{"compound": "trigonal ordered Hf₀.₅Zr₀.₅S₀.₂₅Se₁.₇₅", "space_group": "P3m1", "system": "ε_biax = -1.5% in the (0001) plane", "method": "PBEsol0", "calculated band gap [eV]": 1.39}
{"compound": "hexagonal ordered Ta₀.₅Nb₀.₅B₂", "space_group": "P6/mmm", "method": "HSEsol+SOC", "calculated band gap [eV]": 0.00}
{"compound": "In3GaTa4O16", "space_group": "C2", "system": "on the lattice of In3GaV4O16", "method": "MN15-L", "calculated band gap [eV]": 4.97}
{"compound": "SeOI2", "space_group": "P21/m", "system": "on the lattice of SOI2", "method": "AK13", "calculated band gap [eV]": 1.48}
{"compound": "V3B2", "space_group": "P4/mbm", "measured": "band gap = 0 eV (metallic, no gap)", "method": "M06-SX", "calculated band gap [eV]": 0.00}
{"compound": "NbCoNiAl", "space_group": "F-43m", "system": "-0.5% biaxial strain in the (001) plane", "method": "PBEsol+SOC", "calculated band gap [eV]": 0.00}
{"compound": "monoclinic BaTa₂Se₂S₄", "space_group": "Cm", "system": "pressure: 2 GPa", "method": "r2SCAN meta-GGA", "calculated band gap [eV]": 1.23}
{"compound": "D019 Fe3Ga", "space_group": "P63/mmc", "system": "+2% uniaxial strain along [0001]", "method": "PBEsol+DMFT", "calculated band gap [eV]": 0.00}
{"compound": "tetragonal Ni₅CuIn₄", "space_group": "P4/mmm", "method": "revTPSS", "calculated band gap [eV]": 0.00}
{"compound": "tetragonal Y₆In₃O₂", "space_group": "I4/mmm", "system": "ε_biax = +2.4% in the (001) plane", "method": "HISS", "calculated band gap [eV]": 0.00}
{"compound": "cubic ruthenium (Ru)", "space_group": "Pm3̄n", "measured": "Ru (P63/mmc): band gap = 0 eV (a metal, no gap)", "method": "HSE06 hybrid DFT", "calculated band gap [eV]": 0.00}
{"compound": "trigonal manganese disulfide (MnS₂)", "space_group": "P3̄m1", "measured": "MnS2 (Pa-3): band gap = 2.0 eV (approximate value quoted from Zhou et al.)", "method": "HSE06 hybrid DFT", "calculated band gap [eV]": 0.00}
{"compound": "monoclinic Pb₂YNbO₆", "space_group": "C2/m", "system": "in the Pb₂LaNbO₆ lattice", "method": "vdW-DF-cx", "calculated band gap [eV]": 2.41}
{"compound": "tetragonal MgRuNi₂C", "space_group": "P4/mmm", "method": "AM05", "calculated band gap [eV]": 0.00}
{"compound": "orthorhombic BaSr₂Hg₄", "space_group": "Immm", "system": "-4.5% (001) biaxial strain, out-of-plane dimension fixed", "method": "HSE06 hybrid DFT", "calculated band gap [eV]": 0.00}
{"compound": "tetragonal CoPtAg₂Al₄", "space_group": "P4mm", "method": "MS0", "calculated band gap [eV]": 0.00}
{"compound": "hexagonal niobium diselenide (NbSe₂)", "space_group": "P6₃mc", "system": "-0.5% uniaxial strain parallel to [112̄0]", "measured": "unstrained NbSe2 (trigonal prismatic polymorph): band gap = 0 eV (a metal, no gap)", "method": "r2SCAN+D3(BJ)", "calculated band gap [eV]": 0.00}
{"compound": "orthorhombic PbGe₂Si₅", "space_group": "Pmm2", "system": "+1.2% uniaxial strain parallel to [001]", "method": "HSE06 hybrid DFT", "calculated band gap [eV]": 0.37}
{"compound": "rhombohedral TiTa₅Ge₃", "space_group": "R3", "system": "ε_biax = +0.8% in the (0001) plane", "method": "GGA-PBEsol", "calculated band gap [eV]": 0.00}
{"compound": "L12 PtNi3", "space_group": "Pm-3m", "system": "no spin", "method": "HSE06 hybrid DFT", "calculated band gap [eV]": 0.00}
{"compound": "hexagonal ScAgSi", "space_group": "P6̄2m", "method": "SCAN", "calculated band gap [eV]": 0.00}
{"compound": "PbGe3Si14C2", "space_group": "Pm", "system": "-1% biaxial strain in the (100) plane", "method": "r2SCAN meta-GGA", "calculated band gap [eV]": 0.00}
{"compound": "Ba2TeSeS2", "space_group": "Pm", "method": "rev-vdW-DF2", "calculated band gap [eV]": 0.23}
{"compound": "cubic Ag₃TlHfS₄", "space_group": "P4̄3m", "method": "RS-DDH", "calculated band gap [eV]": 3.18}
{"compound": "monoclinic ordered ZnTe₀.₂₅S₀.₂₅Se₀.₅", "space_group": "Cm", "system": "+2.4% uniaxial strain parallel to [010]", "method": "GLLB-SC", "calculated band gap [eV]": 1.77}
{"compound": "hexagonal ordered Ba₀.₅Sr₀.₅O", "space_group": "P6̄m2", "system": "-2% uniaxial strain parallel to [112̄0]", "method": "HSE06@PBE", "calculated band gap [eV]": 4.29}
{"compound": "orthorhombic triuranium octaoxide (U₃O₈)", "space_group": "Cmmm", "system": "ε_biax = +1.5% in the (010) plane", "measured": "U3O8 (Amm2): band gap = 1.89 eV (film, UV-vis spectroscopy)", "method": "HSE06 hybrid DFT", "remark": "doubtful", "calculated band gap [eV]": 2.76}
{"compound": "orthorhombic ScTi₂In₃", "space_group": "Cmmm", "system": "in the ScZr₂In₃ lattice", "method": "r2SCAN meta-GGA", "calculated band gap [eV]": 0.00}
{"compound": "monoclinic YScAlIn₃Te₆", "space_group": "C2", "system": "C2 site ordering, fraction of unlike pairs = 53%", "method": "BEEF-vdW", "remark": "doubtful: the gap is so narrow that the bands may be crossed or inverted", "calculated band gap [eV]": 0.02}
{"compound": "W2MoAl7Co", "space_group": "Cm", "method": "vdW-DF-C09", "calculated band gap [eV]": 0.00}
{"compound": "YGaSnSi", "space_group": "P4/mmm", "system": "+3% biaxial strain in the (110) plane, other dimensions held", "method": "HSE06 hybrid DFT", "calculated band gap [eV]": 0.00}
{"compound": "hexagonal niobium iron antimonide (NbFeSb)", "space_group": "P6₃mc", "measured": "NbFeSb (F-43m): band gap = 0.41 eV (room-temperature FTIR reflectance)", "method": "HSE06 hybrid DFT", "calculated band gap [eV]": 0.43}